Computed values

## Zr10NiSnAs4 [I422]
PBE results
cell volume per atom: 19.7 Å³ per atom

## LiNa5Se6 [P-62m], at 3 GPa
PET-MAD-S 1.6 (machine-learned potential) results
cell volume per atom: 22.7 Å³ per atom

## willemite-II silicon nitride [I-43d]
PET-OMAD-S+D3(BJ) (machine-learned potential) results
cell volume per atom: 9.5 Å³ per atom
lab value: Si3N4 (P63/m): volume 10.40 Å³/atom (295 K, diffraction)

## VTiO4 [Pc]
PBEsol results
cell volume per atom: 10.0 Å³ per atom

## yttrium oxyorthogermanate [C2/c], +2.4% biaxial strain in the (100) plane
PET-OMat-S (machine-learned potential) results
cell volume per atom: 15.0 Å³ per atom
lab value: unstrained Y2GeO5 (C2/c): volume 14.09 Å³/atom (300 K, diffraction)

## AlFeBi2O6 [R3]
PBE results
remark: not the ground state
cell volume per atom: 12.3 Å³ per atom

## ordered Cd0.5Hg0.5S0.5Se0.5 [P3m1], +1.5% uniaxial strain along [11-20]
LDA results
cell volume per atom: 25.7 Å³ per atom

## 2H-Si0.5Ge0.5
PET-OMat-S (machine-learned potential) results
cell volume per atom: 21.9 Å³ per atom